First-principles data

With r²SCAN, we obtain for CaScCu₂Pb₂ in P-3m1 ((0001)-plane biaxial strain: +1.5%, cell clamped out of plane) (remark: without LO-TO splitting) a top optical phonon of 197 cm-1.
Calculations on Nb2GaC in R3m with PET-OMAD-S (machine-learned potential) yield a volume of 14.2 Å³/atom.
Calculations on InGaAl2Sb4 in P-4m2 with r²SCAN yield a lowest optical phonon at the zone centre (negative if imaginary) of 44.61 cm⁻¹, a mean lattice thermal conductivity at 300 K of 19.76 W/(m K), a lattice thermal conductivity across the c axis at 300 K of 21.72 W/(m K) and a mean lattice thermal conductivity at 300 K with a single isotope of each element of 20.00 W/(m K).
Calculations on Pb₂AlTaO₆ in Fm-3m (-2% biaxial strain parallel to (001)) with OFR2 yield an energy relative to the unstrained cell of 10.42 meV/atom and a mean in-plane stress, positive in tension of -6.960 GPa.
Calculations on dicyanogen in Pbca (P = 2 GPa) with HSE06+D3 (remark: without LO-TO splitting) yield a top optical phonon of 2506 cm-1. When C2N2 (Pbca) at ambient pressure is measured, the highest zone-centre phonon is 2340 cm⁻¹ (20 K, Raman spectroscopy).
Calculations on CaMg₂Bi₂ in P-3m1 (-0.75% biaxial strain parallel to (0001)) with SCAN0 yield a theoretical band gap of 1.85 eV.
Calculations on Au3Ag in I4/mmm with vdW-DF3-opt2 yield a volume of 17.3 Å³/atom.
Calculations on AlIn₃N₂PAs in Pm with r²SCAN yield a volume of 19.2 Å³/atom.
With GGA-PBEsol, we obtain for YInSSe in R3m a volume of 26.1 Å³/atom.
With PET-OMat-S (machine-learned potential), we obtain for CdGa₂Se₂ in R-3m (remark: without LO-TO splitting) a top optical phonon of 293 cm-1.
With HSE, we obtain for SnGe3 in P-4m2 (+1% biaxial strain in the (001) plane, other dimensions held) a density of states within about 0.2 eV of the Fermi level of 0.014 states/eV per atom.
With PBEsol+SOC, we obtain for VRh₂Pd in P4/mmm (remark: doubtful: it includes the strain energy of another functional's geometry) an energy of formation of -0.29 eV/atom.
With HSE, we obtain for Zr₄Cd in I4/mmm a density of states within about 0.2 eV of the Fermi level of 0.827 states/eV per atom.
With PBEsol+SOC, we obtain for CuSiO3 in Pmma (+0.5% biaxial strain in the (001) plane) (remark: not the ground state) a largest spin moment on one atom of 0.635 μB and a largest orbital moment on one atom, in size of 0.066 μB.
Calculations on silver metaborate in C2/c with rev-vdW-DF2 yield a volume of 12.3 Å³/atom.
Calculations on ZrMo₂VSi₄ in Pmm2 with HSE yield a density of states within about 0.2 eV of the Fermi level of 0.436 states/eV per atom.